| Formula | Symmetry | Theory | Result | experimental value |
|---|---|---|---|---|
| C14 Laves phase NbFe2 | P63/mmc | r2SCAN meta-GGA | imaginary dielectric function ε2 (interband only) at 3 eV 16; imaginary dielectric function ε2 (interband only) at 5 eV 10 | - |
| orthorhombic LaAgAs2 | Pbcm, orthorhombic | r2SCAN meta-GGA | bulk elastic modulus 73 GPa | - |
| orthorhombic Sc5ZrNi6 | Cmmm, orthorhombic | r2SCAN meta-GGA | minimum Zr–Ni interatomic distance 2.69 Å; minimum Sc–Ni interatomic distance 2.70 Å | - |
| tetragonal CrRu2Ir | P4/mmm, tetragonal | r2SCAN meta-GGA | bare plasma frequency ωpl 7.02 eV; square root of the mean-square Fermi velocity 4.65 ×10⁵ m/s; ρ·λ 5.31 ×10⁻¹⁶ Ω m²; minimum plasma frequency 7.00 eV; ħω_p (max) 7.07 eV; ρλ along the most favorable axis 5.23 ×10⁻¹⁶ Ω m² | - |
| monoclinic KCaBeCl5 | C2/c, monoclinic | r²SCAN+rVV10 | potassium 3p occupation number per atom 6.0; VBM-referenced center of mass of the occupied K 3p partial DOS -10.96 eV; chlorine 3p occupation number per atom 5.6; VBM-referenced center of mass of the occupied Cl 3p partial DOS -1.10 eV | - |
| Sr2V(BO3)2 | R-3m | r²SCAN+U | max. atomic-sphere spin moment ms 2.25 μB | - |
| double perovskite Pr2CoTiO6 | - | r²SCAN+U shifted to the HSE06 gap | zero-frequency electronic refractive index 2.19; electronic contribution to the dielectric constant 4.80; index of refraction at 589 nm 2.25; double refraction at long wavelengths 0.031; optical birefringence at 589 nm 0.036; constringence 25 | - |
| orthorhombic Rb2Pt3S4 | Fmmm, orthorhombic | r²SCAN+rVV10 | mean atomic volume 24 Å³/atom | volume = 25.59 Å³/atom (diffraction) |
| CaIn2Ge2 | P-3m1 | r2SCAN meta-GGA | minimum In–Ge interatomic distance 2.71 Å; minimum Ca–Ge interatomic distance 3.11 Å | - |
| FeNbO4 | Pnc2 | r²SCAN+U | G-modulus 76.7 GPa; modulus of elasticity in tension 203 GPa; Poisson's ratio (μ) 0.32; density ρ 5.38 g cm⁻³; hydrostatic bulk modulus 190 GPa; universal elastic anisotropy index 0.23 | - |
| orthorhombic Sc2SiP | Cmcm, orthorhombic | r2SCAN meta-GGA | stiffness matrix element C11 185 GPa; stiffness matrix element C12 52.5 GPa; stiffness matrix element C13 72.8 GPa; stiffness matrix element C22 202 GPa; stiffness matrix element C23 34.2 GPa; stiffness matrix element C33 198 GPa | - |
| orthorhombic La2Fe2Ga | Immm, orthorhombic | r2SCAN meta-GGA | average QTAIM atomic volume of La 24.3 Å³; average QTAIM atomic volume of Fe 19.7 Å³; average QTAIM atomic volume of Ga 23.4 Å³ | - |